Calculated properties

Compound; Space group; Case; Method; Remark; Magnetic moment [Bohr magnetons per atom]; expt.
La3Fe2N6; I4/mmm; -; SOGGA; -; 0.47; -
UAsS; I4/mmm, tetragonal; -; PBEsol; -; 0.70; UAsS (P4/nmm): saturation moment per atom = 0.39 μB (4.2 K, spontaneous moment from easy-axis magnetisation)
Cs2CuNiCl6; P-3m1, trigonal; -; r2SCAN; doubtful; 0.30; -
VPb2; P6222; -; HSE06; not the ground state; 1.13; -
Mo2IrCo5; Amm2; +1.5% shear strain between [010] and [100]; SCAN; -; 0.49; -
Mn4GeC2As; P-6m2; -; r2SCAN; -; 1.15; -
MnGa2S2Se2; P1, triclinic; -; PBEsol+SOC; -; 0.71; -
MgMn2C; R3m, rhombohedral; -; r²SCAN+rVV10; -; 1.20; -
Au4MnTe4; I-42m, tetragonal; -; AM05; -; 0.43; -
Eu2O2Se; P-3m1; on the lattice of Eu2O2S; HSE06; -; 2.40; -
BaCoF6; R-3m, rhombohedral; -; PBEsol+SOC; -; 0.12; -
Fe3Pd5; Cmmm, orthorhombic; ↑↓↑↓ spin stacking of (100) planes; PBEsol+SOC; -; 0.00; -
triiron boride; I-42m, tetragonal; -3.6% biaxial (100) strain at constant perpendicular cell length; HISS; -; 1.89; -
Mn2Cl2BrI; R3m, rhombohedral; uniaxial strain ∥ [0001]: -0.5%; HSE06; -; 1.67; -
AgCo4Ni3; P3m1, trigonal; biaxial ε_∥ = -0.75%, (0001) plane; HSEsol; doubtful: the run may have ended in a false, metastable or unconverged electronic or spin state; 1.31; -
PuIn3; P4/mmm; -; HISS; not the ground state; 0.00; -
TaMoCo3Al3; Pmm2, orthorhombic; -; rVV10; -; 0.26; -
Ca3NiVO6; R-3c, rhombohedral; -; mTASK; -; 0.27; -
ScFeCo; Imma; -; vdW-DF-C09; -; 0.90; -
Mn5HgS4Se2; P3m1, trigonal; -; r2SCAN; -; 2.08; -
Ir4NiCu5; P3m1, trigonal; -; HISS; -; 0.24; -
TiTaNiAl5; P4/mmm; -; vdW-DF; -; 0.11; -
NiCo4; I4/mmm, tetragonal; -; r2SCAN; -; 1.62; -
TiMnPdCd; Pmmm, orthorhombic; -; PBEsol; doubtful; 0.28; -
LaNiO6Br; P312, trigonal; parallel spins; PBEsol+SOC; -; 0.22; -
VFeCo6; P-6m2, hexagonal; -; WC; doubtful; 1.00; -
NpOs2Si2; I4/mmm, tetragonal; -; HSE06; -; 0.76; -
Y2CoPt; P4/mmm, tetragonal; constrained to the Y2CoNi lattice; PBEsol; -; 0.09; -
TiTaFeCo; F-43m, cubic; biaxial ε_∥ = -1%, (001) plane; PBEsol; -; 0.42; -
TaFe6Al; P4/mmm, tetragonal; -; PBEsol; -; 1.42; -
Cu3As2O8; P-1, triclinic; uniaxial strain ∥ [100]: -2.25%; HSE06; not the ground state; 0.23; -
α-oxygen; -; input structure in space group C2/c; DD-r²SCANH; -; 1.00; -